PBEsol predicts that Cu2AsCl [P3m1] (at 3 GPa) has a mean atomic volume of 16 Å^3/atom.
PBEsol predicts that MgLa2CoO6 [R-3] (+1.6% uniaxial strain along [0001]) has a mean atomic volume of 11 Å^3/atom.
PBEsol predicts that Sr2Nb2O7 [Cmc21] (-1.5% biaxial strain in the (001) plane) has a mean atomic volume of 14 Å^3/atom. In experiments on unstrained Sr2Nb2O7 (Cmc21), the volume is 13.58 Å³/atom (diffraction).
HSE06+D3 predicts that C3H9ClSn [P21/m] has a mean atomic volume of 12 Å^3/atom.
MACE-MPA-0 (machine-learned potential) gives monoclinic TiNbSi4 [C2/m] (+1.5% isotropic strain within the (001) plane) a mean atomic volume of 15 Å^3/atom.
r²SCAN gives tetragonal Cr4Sn [I4/m] a mean atomic volume of 13 Å^3/atom.
N12 predicts that Hf5Cd3 [P4/mmm] has a mean atomic volume of 21 Å^3/atom.
r²SCAN gives monoclinic Pt2NiAgCo8 [P2/m] (under uniaxial strain of -1% in the [010] direction) a mean atomic volume of 12 Å^3/atom.
rev-vdW-DF2 gives monoclinic AgSe2O5 [C2/c] (-4.5% isotropic strain within the (001) plane) a mean atomic volume of 15 Å^3/atom.
r²SCAN+D4 predicts that monoclinic C6H8N2O2 [P2_1/c] (+1.2% isotropic strain within the (001) plane) has a mean atomic volume of 9 Å^3/atom. Measurements on unstrained C6H8N2O2 (P21/c) find a volume of 9.13 Å³/atom (100 K, diffraction).
BEEF-vdW gives hexagonal Hf6VSb2 [P-62m] (under 6 GPa) a mean atomic volume of 20 Å^3/atom.
PBEsol predicts that orthorhombic Ta3V3N10 [Amm2] (-0.5% isotropic strain within the (001) plane) has a mean atomic volume of 12 Å^3/atom.
PBEsol predicts that cubic AuSnSb [P-43m] has a mean atomic volume of 25 Å^3/atom.
PBEsol gives orthorhombic AgZn2GaS4 [Aem2] a mean atomic volume of 20 Å^3/atom.
r²SCAN+D3(BJ) predicts that Sn2PtS3Se3 [P3m1] (at 1.5 GPa) has a mean atomic volume of 22 Å^3/atom.
SevenNet-0 (machine-learned potential) predicts that Co5NiCu4 [P3m1] has a mean atomic volume of 11 Å^3/atom.
PET-OMAD-S (machine-learned potential) gives monoclinic Sn4Hg3PbSe2Te6 [Pm] a mean atomic volume of 29 Å^3/atom.
r²SCAN predicts that rhombohedral Li4CuBr5 [R3m] (under uniaxial strain of +2% in the [11-20] direction) has a mean atomic volume of 24 Å^3/atom.
PBEsol gives orthorhombic Cu2Fe5Pd [Imm2] a mean atomic volume of 12 Å^3/atom.
LDA gives tetragonal CaLaSe2 [P4/mmm] (-0.75% isotropic strain within the (001) plane) a mean atomic volume of 26 Å^3/atom.
PBEsol gives tetragonal CoPt2 [I4/mmm] a mean atomic volume of 14 Å^3/atom.
r²SCAN gives cubic W3Au [Pm-3n] a mean atomic volume of 16 Å^3/atom.
SOGGA predicts that B1 YN (+1.6% isotropic strain within the (110) plane) has a mean atomic volume of 15 Å^3/atom. In the lab, unstrained YN (Fm-3m) shows a volume of 14.65 Å³/atom (diffraction).
r²SCAN+rVV10 gives hexagonal PbS [P6_3mc] a mean atomic volume of 29 Å^3/atom. As measured, PbS (Fm-3m) has a volume of 25.86 Å³/atom (120 K, diffraction).
r²SCAN+D3(BJ)+SOC gives monoclinic CI3F3Si [C2/m] a mean atomic volume of 29 Å^3/atom.
PBEsol gives monoclinic ordered In0.8Al0.2As [Cm] (+0.75% isotropic strain within the (100) plane) a mean atomic volume of 27 Å^3/atom.
PET-OMAD-S+D3(BJ) (machine-learned potential) predicts that orthorhombic SeO2 [P2_12_12_1] (under 2 GPa) has a mean atomic volume of 13 Å^3/atom. Measurements on SeO2 (P42/mbc) at ambient pressure find a volume of 14.75 Å³/atom (286 K, diffraction).
r²SCAN gives rhombohedral Sb4Al3PAs6 [R3m] a mean atomic volume of 30 Å^3/atom.
BEEF-vdW gives orthorhombic Nb2Ru3IrCo2 [Pmm2] (under 5 GPa) a mean atomic volume of 14 Å^3/atom.
PET-OMat-S (machine-learned potential) predicts that Rh6PdCu [C2/m] (-0.75% biaxial strain in the (001) plane) has a mean atomic volume of 14 Å^3/atom.
HISS+SOC gives hexagonal Zr3Ti3Sn2Ga [P-62m] a mean atomic volume of 20 Å^3/atom.
HSE06 gives Cu2ZnSnS4 [Pmn21] (-2.4% biaxial strain in the (010) plane) a mean atomic volume of 20 Å^3/atom. Experimentally, unstrained Cu2ZnSnS4 (I-4) has a volume of 20.02 Å³/atom (293 K, diffraction).